First-principles data

We ran MACE-MPA-0 (machine-learned potential) on monoclinic NbLaO$_{4}$ (biaxial ε$_{∥}$ = +0.5%, (010) plane) and found that its volume is 14 Å³/atom. When unstrained NbLaO4 (C2/c) is measured, the volume is 13.95 Å³/atom (diffraction). When high quartz (SiO$_{2}$) (+1.5% uniaxial strain parallel to [1$\bar{1}$00]) is calculated with DFT (PBE), the volume is 14 Å³/atom. In experiments on unstrained SiO2 (P6222), the volume is 13.23 Å³/atom (diffraction). We ran SevenNet-l3i5 (machine-learned potential) on PdPtFeMn (Pmmm) and found that its volume is 14 Å³/atom. When α-MoB2 (P6/mmm) (-1% biaxial strain in the (0001) plane) is calculated with DFT (PBEsol), the volume is 9 Å³/atom. In experiments on unstrained MoB2 (P6/mmm), the volume is 8.27 Å³/atom (diffraction). We ran DFT (PBEsol) on AlTa$_{3}$C$_{2}$ MAX phase (biaxial ε$_{∥}$ = -0.75%, (10$\bar{1}$0) plane) and found that its volume is 13 Å³/atom. In the lab, unstrained AlTa3C2 (P63/mmc) shows a volume of 13.32 Å³/atom (293 K, diffraction). We ran DFT (PBE) on SnHfSr$_{2}$O$_{6}$ (P4/mmm) and found that its volume is 14 Å³/atom. When K$_{3}$As (Fm$\bar{3}$m) (biaxial ε$_{∥}$ = +2%, (110) plane) is calculated with PET-OMat-S (machine-learned potential), the volume is 35 Å³/atom. In the lab, unstrained K3As (P63/mmc) shows a volume of 36.99 Å³/atom (diffraction). We ran DFT (PBEsol) on monoclinic AgO and found that its volume is 13 Å³/atom. Experimentally, it has a volume of 13.25 Å³/atom (diffraction). When TaNb$_{2}$VO$_{8}$ (Cmm2) is calculated with r2SCAN meta-GGA, the volume is 12 Å³/atom. We ran DFT (PBE) on wurtzite InSb (biaxial ε$_{∥}$ = +1%, (10$\bar{1}$0) plane) and found that its volume is 37 Å³/atom. When unstrained InSb (F-43m) is measured, the volume is 34.12 Å³/atom (diffraction). We ran SevenNet-l3i5 (machine-learned potential) on TiZr$_{2}$HfN$_{4}$ (Pmm2) and found that its volume is 12 Å³/atom. When α-Sn is calculated with DFT (PBE), the volume is 37 Å³/atom. As measured, it has a volume of 34.19 Å³/atom (diffraction). We ran DFT (PBE) on ZrS2 (Pca21) and found that its volume is 20 Å³/atom. We ran DFT (PBEsol) on SnPdNiAu (P3m1) (biaxial ε$_{∥}$ = -3%, (11$\bar{2}$0) plane) and found that its volume is 17 Å³/atom. We ran SevenNet-l3i5 (machine-learned potential) on MnP-type CoAs (biaxial ε$_{∥}$ = +1.5%, (001) plane) and found that its volume is 14 Å³/atom. When unstrained CoAs (Pnma) is measured, the volume is 13.52 Å³/atom (diffraction). When Sr2HfPbO6 (Pmm2) is calculated with MACE-MPA-0 (machine-learned potential), the volume is 15 Å³/atom. When Cr$_{3}$KO$_{8}$ (C2/m) (+2% uniaxial strain parallel to [001]) is calculated with DFT (PBEsol), the volume is 15 Å³/atom. In experiments on unstrained Cr3KO8 (C2/m), the volume is 14.85 Å³/atom (diffraction). We ran PET-MAD-S 1.6 (machine-learned potential) on tetragonal ZrO$_{2}$ and found that its volume is 11 Å³/atom. Experiment gives it a volume of 11.16 Å³/atom (diffraction). We ran vdW-DF2 on CuAu-I ordered In$_{0.5}$Ga$_{0.5}$As and found that its volume is 29 Å³/atom. We ran DFT (PBE) on ZrHfN (Pmn21) and found that its volume is 16 Å³/atom. We ran SevenNet-l3i5 (machine-learned potential) on chalcopyrite AlCuTe$_{2}$ (-1.2% uniaxial strain parallel to [110]) and found that its volume is 28 Å³/atom. When moissanite-6H (SiC) (initial symmetry P63mc) is calculated with PET-MAD-S 1.6 (machine-learned potential), the volume is 10 Å³/atom. Experimentally, it has a volume of 10.36 Å³/atom (6-layer polytype, diffraction). We ran DFT (PBE) on In$_{3}$PSb$_{2}$ (P3m1) and found that its volume is 33 Å³/atom. When AlBNP (P-6m2) is calculated with PET-OMAD-S+D3(BJ) (machine-learned potential), the volume is 14 Å³/atom.